With HSE06, we obtain for the (100) surface plane of zirconium titanate (ZrTiO<sub>4</sub>) (space group Pmma, no. 51) (slab thickness = 7.8 Å) a calculated band-gap energy of 3.99 eV. In the lab, bulk ZrTiO4 (alloy, Pbcn) shows a band gap of 3.65 eV (diffuse reflectance at room temperature).
With PBE, we obtain for a 2D slab of gamma-gallium selenide (space group R3m, no. 160) (1-layer slab) a calculated band-gap energy of 2.01 eV. In the lab, GaSe (R3m) shows a band gap of 2.3 eV (film, doped, 3 layers, 77 K, Scanning tunnelling spectroscopy).